Simulation summary

| crystal | space group | case | observed | theory | remark | result |
|---|---|---|---|---|---|---|
| Fe6Pt5Ni | Immm | - | - | DFT (PBEsol) | - | net spin moment 1.60 μB per atom |
| Sr3Cu2Sn4(001) | C2/m, monoclinic | film 9.1 angstroms in thickness | - | DFT (PBEsol) | - | E_vac − EF 2.89 eV |
| NiAl7 | Fm-3m, cubic | zinc-for-aluminum substitution (Zn_Al) (next to 12 Al), 1 out of 28 | - | HSE06 hybrid DFT | - | DOS within ~0.4 eV of EF 0.366 states/eV per atom |
| zinc-blende BP | F-43m | - | volume = 11.77 Å³/atom (diffraction) | PET-MAD-S 1.6 (machine-learned potential) | - | mean atomic volume 11.7 A^3/atom |
| TiTaRu2 | Cmmm | Hf substituting for Ti (site 2 of 2), 1 in 6 | - | DFT-LDA | doubtful: it includes the strain energy of another functional's geometry | substitution energy 0.14 eV |
| ordered Cd0.6Hg0.4S0.4Te0.6 | R3m, rhombohedral | - | - | PET-OMat-S (machine-learned potential) | - | K0 38 GPa |
| NaBe4As3 | R-3m, rhombohedral | neutral vacancy on the sodium sublattice (V_Na), supercell of 32 atoms | - | HSE06 hybrid DFT | - | theoretical energy separation between the highest filled and lowest empty states 0.000 eV |
| B2 MoW | Pm-3m | - | - | r2SCAN meta-GGA | - | K0 296 GPa |
| ordered Al0.5In0.5N | P4/mmm, tetragonal | - | - | SevenNet-0 (machine-learned potential) | - | mean atomic volume 11.2 A^3/atom |
| HfZrIr2Sb2 | P-42m | - | - | LAK | - | DOS within ~0.4 eV of EF 0.178 states/eV per atom |
| SrHSBr | P63mc | (11-20) surface, 9.3 Å film | - | DFT (PBEsol) | - | ionization energy 6.09 eV |
| B20 CoSi | P213 | - | - | r2SCAN meta-GGA | - | mean atomic volume 10.5 A^3/atom |